Ba₁₅CdPt₈O₂₄ in Pm by DFT (r2SCAN) => average volume per atom 17.4 A^3/atom
ScOF in C2/m by r2SCAN+rVV10 => average volume per atom 14.2 A^3/atom [measured: ScOF (P21/c): volume = 11.46 Å³/atom (diffraction)]
Ta₆PdSb in Cmcm by DFT (PBEsol) => average volume per atom 18.9 A^3/atom
Mn₂FeAl in Pmma by DFT (r2SCAN) => average volume per atom 13.3 A^3/atom
TeS₂ in Pbca by rev-vdW-DF2 => average volume per atom 28.2 A^3/atom
BaTiNb₂Ge₂Sb₂ in Fmmm by r2SCAN+rVV10 => average volume per atom 23.3 A^3/atom
Tl2GeO3 in P-1 by hybrid DFT (HSE06) => average volume per atom 20.4 A^3/atom
MgCdS2 in Pna21 by r2SCAN+rVV10 => average volume per atom 23.7 A^3/atom
Ni₂Ge in P6₃/mmc by DFT (r2SCAN) => average volume per atom 11.5 A^3/atom
Hf₅Ru₈In₅ in C2/m by DFT (r2SCAN) => average volume per atom 17.9 A^3/atom
Sc₃CO₂ in C2/m by DFT (PBEsol) => average volume per atom 11.3 A^3/atom
Mn₃FeCo₄Sb₂ in R-3m by DFT (r2SCAN) => average volume per atom 12.9 A^3/atom
PdSc₃₂Se₃₂S₁₅ in Cm by r2SCANh => average volume per atom 23.1 A^3/atom
ScGa₃O₆ in P2₁/m by hybrid DFT (HSE06) => average volume per atom 11.2 A^3/atom
ordered Na₀.₅Li₀.₅SbSe₂ in Imma by r2SCAN+rVV10 => average volume per atom 24.1 A^3/atom
Ni₁₃Ir₈Al₂B₆ in Fm-3m by DFT (r2SCAN) => average volume per atom 11.0 A^3/atom
Li3Mg12FeO16 in Im-3m by r2SCAN+U => average volume per atom 9.1 A^3/atom
Hg2Ta2O7 in Fd-3m by DFT (r2SCAN) => average volume per atom 13.1 A^3/atom
KCoGa₂ in Cmme by DFT (r2SCAN) => average volume per atom 26.1 A^3/atom
P₂O₃ in P2₁ by HSE06+D3 => average volume per atom 13.3 A^3/atom [measured: P2O3 (P21/m): volume = 16.60 Å³/atom (diffraction)]
Gd₁₇Bi₇O₃₆ in P3m1 by DFT (r2SCAN) => average volume per atom 14.6 A^3/atom
Mg₂ThO₄ in P4/nmm by r2SCAN+U => average volume per atom 12.2 A^3/atom
Cr₂W₃O₁₂ in Pbcn by DFT (r2SCAN) => average volume per atom 16.2 A^3/atom
NiPS in P2₁3 by DFT (r2SCAN) => average volume per atom 14.2 A^3/atom [measured: volume = 14.16 Å³/atom (diffraction)]
YZrN₂ in R-3m by DFT (r2SCAN) => average volume per atom 13.2 A^3/atom
CaYO2 in P4/mmm by DFT (r2SCAN) => average volume per atom 13.8 A^3/atom
BiScO₄ in P2/c by HSE06+D3 => average volume per atom 12.2 A^3/atom
Cs₂CaH₂Cl₂ in I4/mmm by r2SCAN+rVV10 => average volume per atom 27.9 A^3/atom
ZnHfN₂ in P3m1 by HSEsol => average volume per atom 11.8 A^3/atom
ZnSCl2 in C2 by PBE0 => average volume per atom 35.4 A^3/atom
Ba3Ca(PF6)8 in Fmm2 by HSE06+D3 => average volume per atom 14.8 A^3/atom
Y₂₃AgAl₈O₄₈ in Pm by DFT (r2SCAN) => average volume per atom 13.1 A^3/atom